Simulation summary

Compound  Symmetry  Case  Method  Volume [Å³/atom]  lab value
Ca4Mg4Sn3Ge  I4mm  -  HSE06  26.7  -
monoclinic Nb3TeSe8  C2/m  -  HSE06+D3(BJ)  21.5  -
monoclinic RbCdClBr2  P2_1/m  -1.5% (001) biaxial strain  r2SCAN  32.1  -
WMoRu5Rh  Amm2  -  SevenNet-0 (machine-learned potential)  14.4  -
orthorhombic SrO4Cl2  Ccce  -  r2SCAN+rVV10  15.4  volume 16.28 Å³/atom (293 K, diffraction)
η-AuSn4  Ccce  [001] axis strained uniaxially by +0.8%  PET-OMat-S (machine-learned potential)  26.5  unstrained AuSn4 (Aea2): volume 24.84 Å³/atom (diffraction)
In2GaAlSb4  P-4m2  -  LDA  30.9  -
rhombohedral NaAgC2N2  R-3m  -  LDA  15.2  NaAgC2N2 (C2/c): volume 17.61 Å³/atom (diffraction)
orthorhombic BaSrSn2Se6  Amm2  -  MACE-MPA-0 (machine-learned potential)  27.6  -
orthorhombic ZnIn2O4  Imma  -  r2SCAN  12.6  -
cubic Al4AsBi3  P-43m  -  OFR2  29.2  -
monoclinic Sc2Se3  C2/c  -  PET-OMAD-S (machine-learned potential)  23.2  -
KIrTe2  P-3m1  -  HSE06  28.1  -
tetragonal InAl2P2Bi  I-4m2  -  LDA  25.1  -
rhombohedral CdZnIn4O8  R3m  -  r2SCAN  13.3  -
trigonal Ga2NAs  P3m1  -  N12  16.5  -